| compound | symmetry | theory | result | lab value |
|---|---|---|---|---|
| Ca4N2HCl | R-3m | PBEsol | elastic stiffness coefficient c33 91.55 GPa; elastic stiffness coefficient c44 33.71 GPa; polycrystalline Poisson's ratio ν (Hill average) 0.217; speed of sound (longitudinal, polycrystalline) 6.452 km s⁻¹; polycrystalline transverse sound velocity 3.878 km s⁻¹; θ_D from the mean sound velocity 496.6 K | - |
| tetragonal Ti2Ta2GeSi | P4mm | PBEsol | elastic stiffness coefficient c33 356.7 GPa; elastic stiffness coefficient c44 85.11 GPa; polycrystalline Poisson's ratio ν (Hill average) 0.309 | - |
| hexagonal TlY2RbS4 | P-6m2 | BEEF-vdW | elastic stiffness coefficient c33 76.84 GPa; elastic stiffness coefficient c44 21.08 GPa; polycrystalline Poisson's ratio ν (Hill average) 0.255; speed of sound (longitudinal, polycrystalline) 4.092 km s⁻¹; polycrystalline transverse sound velocity 2.345 km s⁻¹; θ_D from the mean sound velocity 257.0 K | - |
| trigonal Y3Sb2Te | P-3m1 | LDA | elastic stiffness coefficient c33 102.7 GPa; elastic stiffness coefficient c44 61.97 GPa; polycrystalline Poisson's ratio ν (Hill average) 0.251; speed of sound (longitudinal, polycrystalline) 4.434 km s⁻¹; polycrystalline transverse sound velocity 2.556 km s⁻¹; θ_D from the mean sound velocity 279.2 K | - |
| hexagonal NbSi2C3 | P63mc | PBEsol | elastic stiffness coefficient c33 453.3 GPa; elastic stiffness coefficient c44 43.60 GPa; polycrystalline Poisson's ratio ν (Hill average) 0.309; speed of sound (longitudinal, polycrystalline) 8.610 km s⁻¹; polycrystalline transverse sound velocity 4.526 km s⁻¹; θ_D from the mean sound velocity 667.1 K | - |
| geikielite (magnesium titanium trioxide) | - | PBEsol | elastic stiffness coefficient c33 270.7 GPa; elastic stiffness coefficient c44 82.37 GPa; polycrystalline Poisson's ratio ν (Hill average) 0.281; speed of sound (longitudinal, polycrystalline) 8.687 km s⁻¹; polycrystalline transverse sound velocity 4.795 km s⁻¹; θ_D from the mean sound velocity 733.5 K | longitudinal speed of sound 8.38 km/s (ilmenite structure, polycrystal), transverse speed of sound 4.49 km/s (ilmenite structure, polycrystal), Debye temperature 687 K (from elastic constants, from the density and sound velocities measured by Liebermann) |
| Li2AcBS4 | I-42m | PBEsol | elastic stiffness coefficient c33 95.01 GPa; elastic stiffness coefficient c44 33.19 GPa; polycrystalline Poisson's ratio ν (Hill average) 0.279; speed of sound (longitudinal, polycrystalline) 5.158 km s⁻¹; polycrystalline transverse sound velocity 2.855 km s⁻¹; θ_D from the mean sound velocity 358.9 K | - |
| tetragonal TlBaLiSb2 | I-4m2 | PBEsol | elastic stiffness coefficient c33 66.83 GPa; elastic stiffness coefficient c44 5.40 GPa; polycrystalline Poisson's ratio ν (Hill average) 0.366; speed of sound (longitudinal, polycrystalline) 2.736 km s⁻¹; polycrystalline transverse sound velocity 1.257 km s⁻¹; θ_D from the mean sound velocity 135.7 K | - |